{"compound": "B2 ScRu", "space_group": "Pm-3m", "method": "TPSS", "atomic volume [Å^3/atom]": 16.3, "lab value": "volume = 16.43 Å³/atom (diffraction)"}